Computed values

formula  symmetry  case  method  remark  result  observed
LiZr2NiIn intermetallic  Cmmm  -  MACE-MPA-0 (machine-learned potential)  -  Voigt–Reuss–Hill shear modulus 29.82 GPa; VRH Young's modulus 75.77 GPa; Poisson's ratio from the Hill-averaged bulk and shear moduli 0.271; aggregate compressional wave velocity VP 3.831 km/s; S-wave velocity of the polycrystalline material 2.149 km/s; Debye characteristic temperature from elastic data 268.4 K  -
potassium magnesium yttrium nitride (KMgYN2)  P-4m2  at 3 gigapascals  PBE  -  electron effective mass 0.33 mₑ  -
zinc-blende ScN  F-43m  -  PBEsol  -  average high-frequency dielectric constant 6.707; isotropically averaged refractive index n(λ → ∞) 2.590; birefringence (ne − no) 0.000  ScN (Fm-3m): electronic permittivity 8.3 (film, spectroscopic ellipsometry), refractive index 2.46
Na2Cu2TeO6  C2/m  +1.5% strain along the [001] axis, no transverse cell relaxation  PBEsol  -  calculated direct band gap 0.922 eV  -
Al2NP  R3m  -  r2SCAN+D3(BJ)-ATM  without LO-TO splitting  highest optical phonon frequency at Γ 664 1/cm  -
strontium hafnium tin oxide (Sr3Hf2SnO9)  P4/mmm  at 2.5 gigapascals  r2SCAN  -  atomic volume 13.5 Å3/atom  -
Ge5Si9  Cm  [001]–[010] shear strain: +1.2%  PW91  -  hole effective mass (harmonic mean over directions) 0.173 mₑ  -
KMgF3  Pm-3m  on the lattice of KMnF3  SevenNet-0 (machine-learned potential)  -  bulk modulus B0 34 GPa  unstrained KMgF3 (cubic perovskite, Pm-3m): bulk modulus 75 GPa (adiabatic)
ordered HfSe0.75S1.25  Cm  Cm-ordered, unlike-pair fraction 50%  PBE+D3(BJ)  -  energy per atom referenced to the Cm-ordered phase with 58% unlike pairs -0.291 meV atom⁻¹  -
1T-SnSe2  -  -  PBE+D3(BJ)  -  Voigt–Reuss–Hill shear modulus 19.69 GPa; VRH Young's modulus 49.64 GPa; C11 102.6 GPa; C12 28.37 GPa; C13 18.15 GPa  -
BaPt5 intermetallic  P6/mmm  (0001) biaxial strain, ε = -0.75%  r2SCAN  -  out-of-plane strain normal to (0001) 0.612 %  -
CaBeTiPb2 intermetallic  P4/nmm  -  WC  -  density of states within about 0.2 eV of the Fermi energy 0.979 states/eV per atom; maximum local spin moment 0.001 Bohr magnetons  -
manganese cobalt aluminum silicide (MnCoAlSi)  F-43m  +1.5% strain along the [111] axis, no transverse cell relaxation  optB88-vdW  -  average Fermi velocity 3.232 10⁵ m/s; strain energy Es 2.607 meV atom⁻¹; uniaxial stress σ (positive in tension) 4.854 GPa  -
ordered ZnZr0.5Ti0.5O3  C2/m  (001) biaxial strain, ε = -2%  PBE  -  electron effective mass 1.22 mₑ  -
ordered Ge0.5Si2.5N4  Pm  -  HSE06+D3(BJ)  -  calculated direct band gap 5.834 eV  -
SnSF2  P4/mmm  -  PET-OMAD-S (machine-learned potential)  -  Voigt–Reuss–Hill shear modulus 35.07 GPa; VRH Young's modulus 88.39 GPa; C11 182.4 GPa; C12 1.91 GPa; C13 0.76 GPa; C33 180.9 GPa  -
Cd2HgS2Se  P3m1  -  PBE  without LO-TO splitting  highest optical phonon frequency at Γ 272 1/cm  -
B1 AgCl  -  (001) biaxial strain, ε = -0.5%  TASK  -  hole effective mass (harmonic mean over directions) 0.640 mₑ  -
cadmium zirconium oxide (CdZrO3)  R3c  -  MACE-MPA-0 (machine-learned potential)  -  atomic volume 13.5 Å3/atom  -
aluminum antimonide (AlSb)  -  -  PBE  -  atomic volume 30.3 Å3/atom  volume 28.86 Å³/atom (diffraction)
tetragonal perovskite SrRuO3  I4/mcm  -  CHGNet 0.3.0 (machine-learned potential)  -  atomic volume 12.5 Å3/atom  SrRuO3 (Pnma): volume 12.08 Å³/atom (diffraction)
Ca2AsBr  P3m1  on the lattice of Cd2AsBr  PBEsol  without LO-TO splitting  highest optical phonon frequency at Γ 293 1/cm  -
ordered Ca0.5Sr0.5TiO3  Amm2  -  MACE-MPA-0 (machine-learned potential)  -  atomic volume 12.2 Å3/atom  -
scandium aluminum indium nitride (Sc3Al2InN6)  P-1  P-1-ordered, unlike-pair fraction 43%  WC  -  calculated electronic band gap 1.38 eV  -